Calculated properties

At the PET-MAD-S 1.6 (machine-learned potential) level, Ti₂HfScP₂ (I4mm) shows a ΔHf of -1.21 eV/atom.
At the PBEsol level, GeTiO₄ (Cc) (-2% (100) biaxial strain) shows a V/N of 20.4 A^3/atom.
According to SevenNet-l3i5 (machine-learned potential), A15 columbium has a V/N of 18.8 A^3/atom. Measurements on Nb (Im-3m) find a volume of 18.56 Å³/atom (diffraction).
According to LDA, L12 TiCo3 (Pm-3m) (-2.4% biaxial strain in the (111) plane) has a density of states N(E) averaged over approximately EF ± 0.2 eV of 1.250 states/eV per atom, an average Fermi velocity of 2.557 10⁵ m/s, a maximum spin magnetic moment on a single atom of 0.000 Bohr magnetons, a ΔE vs. the undeformed cell of 23.92 meV atom⁻¹ and a direction-averaged in-plane stress σip (positive for tension) of -15.78 GPa.
At the HSEsol level, VNa₂I₃F (Immm) shows a net spin moment of 0.43 Bohr magnetons per atom.
At the PET-OMAD-S (machine-learned potential) level, TiRu₂Ta (Fm3̄m) shows a V/N of 14.8 A^3/atom.
According to SCAN, Al₂GaN₂P (P3m1) (-0.75% uniaxial strain parallel to [112̄0]) has a density of states N(E) averaged over approximately EF ± 0.2 eV of 0.061 states/eV per atom.
According to SevenNet-l3i5 (machine-learned potential), HgCu₂SiSeS₂Te (Cm) (-1% uniaxial strain parallel to [100]) (remark: without LO-TO splitting) has a highest-frequency Γ mode without LO–TO splitting of 448 cm-1.
At the AM05 level, merenskyite (palladium ditelluride) (-1.5% uniaxial strain parallel to [0001]) shows a calculated bandgap of 0.00 eV. As measured, unstrained PdTe2 (P-3m1) has a band gap of 0 eV (a metal, no gap).
At the r2SCAN+rVV10+SOC level, MgBa₂Se₂Cl₂ (I4/mmm) shows an electron effective mass m* of 0.50 mₑ.
According to PBEsol, ScBa₂O₃Cl (P4/nmm) has an electron effective mass m* of 0.57 mₑ.
At the PBEsol+DMFT level, TiNiCuAl (F-43m) shows a calculated bandgap of 0.00 eV.
According to PBEsol, AgLaF₄ (P4/mmm) has a static dielectric constant of 10.6.
According to PBEsol, B1 lead monotelluride (+0.75% uniaxial strain parallel to [110]) (remark: without LO-TO splitting) has a highest-frequency Γ mode without LO–TO splitting of 45 cm-1. In experiments on unstrained PbTe (rock salt, Fm-3m), the highest zone-centre phonon is 18 cm⁻¹ (5 K, optical spectroscopy).
According to MACE-MPA-0 (machine-learned potential), Zn₃LiPd₂Y₆ (I4mm) has an elastic modulus C44 of 32.48 GPa, a Poisson's ratio from the Hill-averaged bulk and shear moduli of 0.276, an isotropic aggregate VP of 4.138 km s⁻¹, a polycrystalline transverse sound velocity of 2.303 km s⁻¹ and a ΘD (elastic) of 269.3 K.
At the PBEsol level, CSi₃ (P6̄m2) shows a V/N of 14.5 A^3/atom.
According to r2SCAN, LuLaS₂ (R3m) has a density of states N(E) averaged over approximately EF ± 0.2 eV of 0.269 states/eV per atom, a direction-averaged ωp of 2.329 eV, a basal-plane Drude plasma energy ħω_p of 2.570 eV, an ωp ∥ c of 1.750 eV, a product of resistivity and electron mean free path, averaged over directions of 42.00 10⁻¹⁶ Ω m² and a (ρλ)_ab of 35.97 10⁻¹⁶ Ω m².
According to DD-r2SCANH, mercuric silicofluoride (HgSiF₆) (R3̄) has a calculated min. direct gap of 8.669 eV.
At the MACE-MPA-0 (machine-learned potential) level, Co₄MnSc (F4̄3m) shows a bulk modulus B of 123 GPa.
At the rSCAN level, Au₇Si (Fm3̄m) shows a density of states N(E) averaged over approximately EF ± 0.2 eV of 0.265 states/eV per atom.
According to PBEsol, InAl2NAs2 (Cm) has a ΔHf of -0.38 eV/atom.
According to LDA, 2H-copper aluminum dioxide (P6₃/mmc) (-2% (112̄0) biaxial strain) has a calculated min. direct gap of 2.448 eV.
According to OFR2, AlInMgO₄ (Imma) (remark: doubtful: it includes the strain energy of another functional's geometry) has a ΔHf of -2.45 eV/atom.
According to HSE06, alpha-IrV (Cmmm) (-0.5% uniaxial strain parallel to [100]) has a V/N of 13.4 A^3/atom. Measurements on unstrained IrV (Cmmm) find a volume of 13.67 Å³/atom (diffraction).